* MnPS3 (manganese phosphorus trisulfide) (No. 12), +0.8% isotropic strain within the (001) plane: rev-vdW-DF2 volume 20.2 Å3/atom
* In5ScN6 (Pmm2): GFN1-xTB (tight binding) volume 14.5 Å3/atom
* β-germanium nitride: PET-MAD-S 1.6+D3(BJ) (machine-learned potential) volume 12.2 Å3/atom
* In3PAs2 (No. 156): DFT (LDA) volume 26.6 Å3/atom
* zinc-blende ZnSe (F-43m), +1.5% biaxial strain in the (001) plane: DFT-r2SCAN volume 22.8 Å3/atom; vs lab value: unstrained ZnSe (F-43m): volume = 22.76 Å³/atom (diffraction)
* Cd3ZnTe4 (P-43m): Stillinger-Weber (force field) volume 32.5 Å3/atom
* monoclinic InGaO3 (No. 12): MACE-MPA-0+D3(BJ) (machine-learned potential) volume 12.6 Å3/atom; vs lab value: InGaO3 (P63/mmc): volume = 11.42 Å³/atom (diffraction)
* AgTe2Se (No. 139), under uniaxial strain of -3% in the [001] direction: SevenNet-l3i5 (machine-learned potential) volume 26.1 Å3/atom
* Si2GeO6 (C222), -2.4% biaxial strain in the (001) plane: rigid-ion Morse (force field) volume 14.6 Å3/atom
* bcc iron: DFT (LDA) volume 10.6 Å3/atom; vs lab value: volume = 11.77 Å³/atom (300 K, diffraction)
* Pt3Al (Pm-3m), +3% uniaxial strain along [110]: PET-OMat-S (machine-learned potential) volume 15.2 Å3/atom
* BaCa2Ti3O9 (No. 65): rigid-ion Morse (force field) volume 11.9 Å3/atom